Computed values

Within r2SCAN, elpasolite AlKCs₂F₆ (Fm3̄m, cubic) is found to have a V/N of 17.4 Å³/atom.

Zn₂Ge₂P₂SbAs (P1, triclinic) was studied in PBEsol, where its softest optical mode frequency at q = 0 (negative if unstable) equals 68.10 1/cm.

Ba₄N₂HCl (R3̄m, rhombohedral) (fixed Sr₄N₂HCl cell) was studied in PBE0, where its calculated E_gap equals 2.08 eV.

Within HSE06, Bi₂YNaO₆ (R3, rhombohedral) is found to have an E_f of -1.77 eV atom⁻¹.

Ag₃Co₂Ti₃ (P6̄2m, hexagonal) (fixed Ti₃Co₂Cu₃ cell) was studied in r2SCAN (remark: without LO-TO splitting), where its highest phonon wavenumber at q = 0 (without LO–TO splitting) equals 314 1/cm.

GaMn₂AgTe₄ (I4̄2m, tetragonal) was studied in MACE-MPA-0 (machine-learned potential) (remark: not the ground state), where its bulk modulus B equals 38 GPa.

Within HSE06, AlBiF₆ (R3̄, rhombohedral) (external pressure of 12 GPa) is found to have a length of lattice vector a of 4.807 Å, a unit-cell parameter c of 13.73 Å, a crystal density of 6.346 g/cm3, an average nearest-neighbor distance of 1.833 Å, a minimum first-shell distance around Bi of 2.245 Å and a longest Bi bond length in the first coordination shell of 2.245 Å.

Mg₂NaKGe₄O₁₀F₂ (C2/m, monoclinic) was studied in r2SCAN+rVV10, where its CBM effective mass equals 0.44 m0.

Within MACE-MPA-0 (machine-learned potential), RuMoNbZr (F4̄3m, cubic) is found to have a softest optical mode frequency at q = 0 (negative if unstable) of 163.0 1/cm.

Within MACE-MPA-0 (machine-learned potential), InRbO₂ (R3̄m, rhombohedral) (remark: without LO-TO splitting) is found to have a highest phonon wavenumber at q = 0 (without LO–TO splitting) of 425 1/cm.

InAcTe₂ (P2₁/m, monoclinic) was studied in r2SCAN, where its E_f equals -1.33 eV atom⁻¹.

Be₂Na₂PAs (P6̄m2, hexagonal) was studied in N12, where its V/N equals 17.3 Å³/atom.

Within r2SCAN+SOC, hcp Ag (P6₃/mmc, hexagonal) ([0001]–[112̄0] shear strain: +6.75%) is found to have a DOS near E_F (about ±0.2 eV) of 0.266 states/eV per atom, an average Fermi velocity of 13.93 10⁵ m/s, an energy difference ΔE with respect to the unstrained lattice of 5.734 meV/atom and a τ_shear of 1.570 GPa.

Ge₆SiO₈ (F4̄3m, cubic) was studied in r2SCAN, where its calculated lowest direct band-gap energy E_dir equals 2.974 eV.

Within HSE06, IrPdGe₂ (Pmc2₁, orthorhombic) is found to have a V/N of 15.7 Å³/atom.

HgCu₂SiSeS₂Te (Cm, monoclinic) (uniaxial strain ε = -0.5% along [100]) was studied in PBEsol, where its calculated lowest direct band-gap energy E_dir equals 0.343 eV.

SnBe₂SiP₄ (I4̄, tetragonal) was studied in r2SCAN, where its V/N equals 18.2 Å³/atom.

Mg4TaPN6 (Cm) was studied in PBEsol, where its calculated lowest direct band-gap energy E_dir equals 2.623 eV.

Within PBEsol, In₂CaO₄ (Fd3̄m, cubic) (-1.2% (001) biaxial strain) is found to have a calculated E_gap of 2.07 eV. In experiments on unstrained In2CaO4 (orthorhombic, Pnma), the band gap is 3.88 eV (powder, diffuse reflectance).

VTi₂Si₃ (Amm2, orthorhombic) (-0.8% (100) biaxial strain) was studied in TPSS, where its DOS near E_F (about ±0.2 eV) equals 0.601 states/eV per atom.

Ti2SSeTe2 (P3m1) was studied in HSE06+D3(BJ), where its DOS near E_F (about ±0.4 eV) equals 0.311 states/eV per atom.

CuLuO₂ (R3̄m, rhombohedral) was studied in r2SCAN+D3(BJ)-ATM, where its CBM effective mass equals 0.68 m0.

InGeSb (Cm, monoclinic) was studied in LDA, where its V/N equals 23.4 Å³/atom.

Within PBEsol, SrBa₂Cl₆ (P6̄2m, hexagonal) (remark: without LO-TO splitting) is found to have a highest phonon wavenumber at q = 0 (without LO–TO splitting) of 228 1/cm.